We ran DFT (r2SCAN) on trigonal W₃Sb₂O₁₂ [P3̄m1, trigonal] and found that its net spin moment is 0.00 Bohr magnetons per atom. When tetragonal vanadia [P4/n, tetragonal] is calculated with DFT (r2SCAN), the net spin moment is 0.00 Bohr magnetons per atom. We ran G0W0 with spin-orbit coupling on rock-salt cadmium(II) sulfide [Fm3̄m, cubic] and found that its theoretical energy gap is 1.36 eV. Measurements on CdS (hexagonal (wurtzite), P63mc) find a band gap of 2.44 eV (powder, UV-Vis diffuse reflectance). We ran DFT (r2SCAN) on SrMo2O4(AsO4)2 [P21/c] and found that its shear modulus of elasticity is 33 GPa and its Young's modulus is 84 GPa.